formula	lab value	theory	volume [Å³ per atom]
Cu3Au-type Pt$_{3}$Sn	volume 16.00 Å³/atom (diffraction)	LDA	15.7